Q: What does PBE give for zinc blende vanadium(III) nitride (remark: not the ground state)?
A: The D$_{calc}$ is 4.925 g/cc, the average distance from each atom to its closest neighbor is 1.923 Å, the unit-cell edge length a is 4.441 Å and the shortest interatomic distance involving V is 1.923 Å.
As measured, VN (rock-salt (B1), Fm-3m) has a density of 6.13 g/cm³ (theoretical density from lattice constant).

Task: estimate the mBJ result for spinel magnesium thioindate.
Answer: computed direct band gap 3.014 eV

Q: What does PBEsol give for CsBr (caesium bromide) (space group Fm$\bar{3}$m, no. 225) (using the CsI cell parameters) (remark: without LO-TO splitting)?
A: The maximum zone-center phonon frequency (no LO-TO splitting) is 38 cm^-1.
In the lab, unstrained CsBr (Pm-3m) shows a highest zone-centre phonon of 76.39 cm⁻¹ (measured phonon dispersion).

Q: What does AM05 give for zinc blende copper monofluoride (remark: doubtful: it includes the strain energy of another functional's geometry)?
A: The formation energy is -0.68 eV atom⁻¹.

Q: What does PBEsol give for Au$_{3}$Sn (space group Pm$\bar{3}$m, no. 221) (remark: doubtful)?
A: The ⟨v$_{F}$⟩ is 8.593 10⁵ m/s, the transverse elastic wave velocity in the polycrystal is 0.600 km/s and the elastic Debye temperature θ$_{D}$ is 77.14 K.

Q: What does PET-OMat-S (machine-learned potential) give for CaMnFeP$_{2}$ (space group I$\bar{4}$m2, no. 119)?
A: The arithmetic mean of the Voigt and Reuss shear moduli is 78.17 GPa, the Hill-averaged Young's modulus is 178.5 GPa, the C$_{11}$ is 236.0 GPa, the C$_{12}$ is 57.73 GPa, the C$_{13}$ is 34.90 GPa and the C$_{33}$ is 96.56 GPa.

Q: What does PBE give for Al4PAs2Sb (space group Cm)?
A: The direction-averaged hole mass m$_{h}$ (harmonic mean) is 0.234 m_0.

Q: What does PBE give for PdPt$_{3}$Ge$_{2}$Si$_{2}$ (space group Pm, no. 6) (+2.4% equibiaxial strain in (001))?
A: The V/N is 16.5 A^3/atom.

Q: What does LDA give for 2H-CuInO2 (space group P63/mmc) (-3.6% biaxial strain in the (0001) plane)?
A: The ΔE vs. the undeformed cell is 22.64 meV per atom and the mean in-plane stress σ$_{∥}$ (positive = tensile) is -7.994 GPa.

Task: estimate the PBE result for L12 Pt$_{3}$Fe (remark: not the ground state).
Answer: C$_{12}$ 185.2 GPa, C$_{44}$ 99.38 GPa, maximum site-projected spin moment 3.224 μB, isotropic Poisson ratio (VRH) 0.340, longitudinal wave speed c$_{L}$ in a polycrystal 4.312 km/s and transverse elastic wave velocity in the polycrystal 2.123 km/s
Measurements on Pt3Fe (Pm-3m) find an ordered moment of 3.3 μB (for Fe).

Task: estimate the rVV10 result for alpha-stannous sulfide.
Answer: arithmetic mean of the Voigt and Reuss shear moduli 17.89 GPa, Hill-averaged Young's modulus 45.08 GPa and isotropic Poisson ratio (VRH) 0.260
As measured, SnS (Pnma) has a shear modulus of 14.5 GPa (ultrasonic pulse echo), a Young's modulus of 39.6 GPa (ultrasonic pulse echo) and a Poisson's ratio of 0.251 (polycrystal, 97% dense, ultrasonic longitudinal and transverse speeds).

Task: estimate the rSCAN result for cubic strontium tin oxide.
Answer: V/N 13.4 A^3/atom
In the lab, SrSnO3 (Pnma) shows a volume of 13.07 Å³/atom (diffraction).